With PET-MAD-S 1.6 (machine-learned potential), we obtain for GaB2As2Sb in P3m1, trigonal an elastic constant C44 of 57.27 GPa, a Poisson's ratio (Hill average) of 0.212, a Vickers hardness (empirical estimate) of 10.39 GPa, a longitudinal speed of sound in a polycrystal of 5.816 km/s, a transverse speed of sound in a polycrystal of 3.518 km/s and an elastic Debye temperature of 441.2 K.
With rVV10, we obtain for W2ZrMoS8 in P3m1, trigonal an elastic constant C44 of 9.47 GPa and a Poisson's ratio (Hill average) of 0.280.
Calculations on Mn2AlSi2 in P-3m1, trigonal with HSE06 (remark: not the ground state) yield an elastic constant C44 of 5.26 GPa and a largest spin moment on one atom of 2.967 μB.
Calculations on CaPbSeO6 in P312, trigonal with SevenNet-0 (machine-learned potential) yield an elastic constant C44 of 32.25 GPa, a Poisson's ratio (Hill average) of 0.314, a longitudinal speed of sound in a polycrystal of 5.013 km/s, a transverse speed of sound in a polycrystal of 2.608 km/s and an elastic Debye temperature of 362.1 K.
With SevenNet-l3i5 (machine-learned potential), we obtain for FePt2Sb in I4/mmm an elastic constant C44 of 40.71 GPa, a Poisson's ratio (Hill average) of 0.416, a longitudinal speed of sound in a polycrystal of 3.760 km/s, a transverse speed of sound in a polycrystal of 1.426 km/s and an elastic Debye temperature of 190.8 K.
With PET-OMat-S (machine-learned potential), we obtain for YZr5Al4 in P4/mmm, tetragonal an elastic constant C44 of 58.35 GPa, a Poisson's ratio (Hill average) of 0.293, a longitudinal speed of sound in a polycrystal of 5.215 km/s, a transverse speed of sound in a polycrystal of 2.821 km/s and an elastic Debye temperature of 340.8 K.
Calculations on HgGaAlSe4 in I-4, tetragonal with PET-OMAD-S+D3(BJ) (machine-learned potential) yield an elastic constant C44 of 31.98 GPa, a highest zone-centre vibration of the computed cell of 386.3 cm⁻¹, a Poisson's ratio (Hill average) of 0.280, a longitudinal speed of sound in a polycrystal of 3.397 km/s, a transverse speed of sound in a polycrystal of 1.879 km/s and an elastic Debye temperature of 215.9 K.
Calculations on NiRh5 in P-6m2, hexagonal with PET-OMat-S (machine-learned potential) yield an elastic constant C44 of 54.26 GPa, a Poisson's ratio (Hill average) of 0.336, a longitudinal speed of sound in a polycrystal of 5.408 km/s, a transverse speed of sound in a polycrystal of 2.687 km/s and an elastic Debye temperature of 375.5 K.
Calculations on Ba3Se2Te in P-3m1 with PET-OMAD-S (machine-learned potential) yield an elastic constant C44 of 28.39 GPa, a Poisson's ratio (Hill average) of 0.268, a longitudinal speed of sound in a polycrystal of 3.433 km/s, a transverse speed of sound in a polycrystal of 1.932 km/s and an elastic Debye temperature of 191.5 K.
With PBEsol, we obtain for TiRuZnSn in I-4m2 an elastic constant C44 of 43.86 GPa, a Poisson's ratio (Hill average) of 0.416, a longitudinal speed of sound in a polycrystal of 4.746 km/s, a transverse speed of sound in a polycrystal of 1.799 km/s and an elastic Debye temperature of 243.3 K.
With PBEsol, we obtain for NbMo3 in Fm-3m, cubic an elastic constant C44 of 89.28 GPa, a Drude plasma energy (mean over directions) of 7.734 eV, a resistivity times mean free path, ρλ (mean over directions) of 6.922 10⁻¹⁶ Ω m², a Poisson's ratio (Hill average) of 0.310, a longitudinal speed of sound in a polycrystal of 6.354 km/s and a transverse speed of sound in a polycrystal of 3.334 km/s.
With LDA, we obtain for Pb2CdSe2Te in P3m1, trigonal an elastic constant C44 of 30.46 GPa, a Poisson's ratio (Hill average) of 0.318, a longitudinal speed of sound in a polycrystal of 3.331 km/s, a transverse speed of sound in a polycrystal of 1.722 km/s and an elastic Debye temperature of 191.7 K.
Calculations on CdGa2O4 in P-42m, tetragonal with PET-OMAD-S (machine-learned potential) yield an elastic constant C44 of 26.96 GPa and a Poisson's ratio (Hill average) of 0.391.
With PET-OMat-S (machine-learned potential), we obtain for kesterite-type Cu2NiGeS4 an elastic constant C44 of 35.30 GPa, a Poisson's ratio (Hill average) of 0.348, a longitudinal speed of sound in a polycrystal of 4.984 km/s, a transverse speed of sound in a polycrystal of 2.407 km/s and an elastic Debye temperature of 307.0 K.
Calculations on Mg3Co2Ga in P4/mmm with SevenNet-l3i5 (machine-learned potential) yield an elastic constant C44 of 35.70 GPa, a Poisson's ratio (Hill average) of 0.353, a longitudinal speed of sound in a polycrystal of 4.558 km/s, a transverse speed of sound in a polycrystal of 2.170 km/s and an elastic Debye temperature of 286.9 K.
With SevenNet-l3i5 (machine-learned potential), we obtain for Al4PAsSb2 in P-4m2, tetragonal an elastic constant C44 of 31.53 GPa, a Poisson's ratio (Hill average) of 0.311, a Vickers hardness (empirical estimate) of 3.924 GPa, a longitudinal speed of sound in a polycrystal of 5.120 km/s, a transverse speed of sound in a polycrystal of 2.681 km/s and an elastic Debye temperature of 300.4 K.
With PET-MAD-S 1.6 (machine-learned potential), we obtain for Ti6SiSn2 in P-62m, hexagonal an elastic constant C44 of 71.98 GPa, a Poisson's ratio (Hill average) of 0.316, a longitudinal speed of sound in a polycrystal of 5.498 km/s, a transverse speed of sound in a polycrystal of 2.852 km/s and an elastic Debye temperature of 363.1 K.
Calculations on HfLiNi in I4mm, tetragonal with PET-OMat-S (machine-learned potential) yield an elastic constant C44 of 27.88 GPa, a Poisson's ratio (Hill average) of 0.308, a longitudinal speed of sound in a polycrystal of 3.757 km/s, a transverse speed of sound in a polycrystal of 1.980 km/s and an elastic Debye temperature of 266.3 K.
Calculations on Ga2AsBi in I-42d with PET-MAD-S 1.6 (machine-learned potential) yield an elastic constant C44 of 41.66 GPa, a Poisson's ratio (Hill average) of 0.237, a longitudinal speed of sound in a polycrystal of 3.796 km/s, a transverse speed of sound in a polycrystal of 2.228 km/s and an elastic Debye temperature of 244.9 K.
Calculations on tetragonal SnTiO3 with r2SCAN yield an elastic constant C44 of 25.54 GPa, a highest zone-centre vibration of the computed cell of 859.0 cm⁻¹, a Poisson's ratio (Hill average) of 0.282, a longitudinal speed of sound in a polycrystal of 4.899 km/s, a transverse speed of sound in a polycrystal of 2.700 km/s and an elastic Debye temperature of 378.9 K.
With PBEsol, we obtain for Ba2As in Fm-3m an elastic constant C44 of 6.20 GPa, a Poisson's ratio (Hill average) of 0.348, a longitudinal speed of sound in a polycrystal of 2.914 km/s, a transverse speed of sound in a polycrystal of 1.407 km/s and an elastic Debye temperature of 139.6 K.
With PBEsol, we obtain for MgTiRhAl in F-43m, cubic an elastic constant C44 of 103.8 GPa, a Poisson's ratio (Hill average) of 0.300, a longitudinal speed of sound in a polycrystal of 6.334 km/s, a transverse speed of sound in a polycrystal of 3.385 km/s and an elastic Debye temperature of 457.1 K.
Calculations on SrZn3Si in I4mm with PBEsol yield an elastic constant C44 of 51.62 GPa, a Drude plasma energy (mean over directions) of 5.502 eV, a Drude plasma energy (in the basal plane) of 5.362 eV, a Drude plasma energy (along c) of 5.771 eV, a resistivity times mean free path, ρλ (mean over directions) of 13.94 10⁻¹⁶ Ω m² and a resistivity times mean free path, ρλ (in the basal plane) of 14.31 10⁻¹⁶ Ω m².
With MACE-MPA-0 (machine-learned potential), we obtain for BaSn3O4 in P-62c an elastic constant C44 of 29.05 GPa, a Poisson's ratio (Hill average) of 0.299, a longitudinal speed of sound in a polycrystal of 3.361 km/s, a transverse speed of sound in a polycrystal of 1.798 km/s and an elastic Debye temperature of 220.0 K.
In experiments on AgLa (Pm-3m), the C44 is 20.9 GPa (270 K, elastic constant measurement) and the Debye temperature is 125 K (cubic, calorimetric). With PBEsol, we obtain for AgLa in Pm-3m an elastic constant C44 of 23.79 GPa, a Poisson's ratio (Hill average) of 0.383, a longitudinal speed of sound in a polycrystal of 3.144 km/s, a transverse speed of sound in a polycrystal of 1.369 km/s and an elastic Debye temperature of 154.6 K.
Calculations on LuGe2TaO8 in I-4, tetragonal with PET-MAD-S 1.6 (machine-learned potential) yield an elastic constant C44 of 71.43 GPa, a Poisson's ratio (Hill average) of 0.311, a longitudinal speed of sound in a polycrystal of 6.325 km/s, a transverse speed of sound in a polycrystal of 3.312 km/s and an elastic Debye temperature of 506.2 K.
With PET-OMAD-S (machine-learned potential), we obtain for CaMgPd2Si2 in P-3m1, trigonal an elastic constant C44 of 34.85 GPa, a Poisson's ratio (Hill average) of 0.271, a longitudinal speed of sound in a polycrystal of 5.347 km/s, a transverse speed of sound in a polycrystal of 2.995 km/s and an elastic Debye temperature of 380.3 K.
Calculations on ZrTiMoLi in F-43m, cubic with PBEsol yield an elastic constant C44 of 37.17 GPa, a Drude plasma energy (mean over directions) of 4.285 eV, a resistivity times mean free path, ρλ (mean over directions) of 11.03 10⁻¹⁶ Ω m², a Poisson's ratio (Hill average) of 0.351, a longitudinal speed of sound in a polycrystal of 5.296 km/s and a transverse speed of sound in a polycrystal of 2.534 km/s.
With BEEF-vdW, we obtain for LiHfIrGe in F-43m an elastic constant C44 of 101.7 GPa, a Poisson's ratio (Hill average) of 0.304, a longitudinal speed of sound in a polycrystal of 4.455 km/s, a transverse speed of sound in a polycrystal of 2.365 km/s and an elastic Debye temperature of 316.8 K.
With MACE-MPA-0 (machine-learned potential), we obtain for Al7Sb in P-6m2 an elastic constant C44 of 4.92 GPa, a Poisson's ratio (Hill average) of 0.426, a longitudinal speed of sound in a polycrystal of 4.796 km/s, a transverse speed of sound in a polycrystal of 1.723 km/s and an elastic Debye temperature of 221.4 K.
With PBEsol, we obtain for Pb3Sn2S4Se in R3m, rhombohedral an elastic constant C44 of 51.34 GPa, a Poisson's ratio (Hill average) of 0.266, a longitudinal speed of sound in a polycrystal of 3.833 km/s, a transverse speed of sound in a polycrystal of 2.164 km/s and an elastic Debye temperature of 244.0 K.
With PET-OMat-S (machine-learned potential), we obtain for CdAl4As4S in R3m, rhombohedral an elastic constant C44 of 29.99 GPa, a Poisson's ratio (Hill average) of 0.270, a longitudinal speed of sound in a polycrystal of 5.351 km/s, a transverse speed of sound in a polycrystal of 3.005 km/s and an elastic Debye temperature of 345.3 K.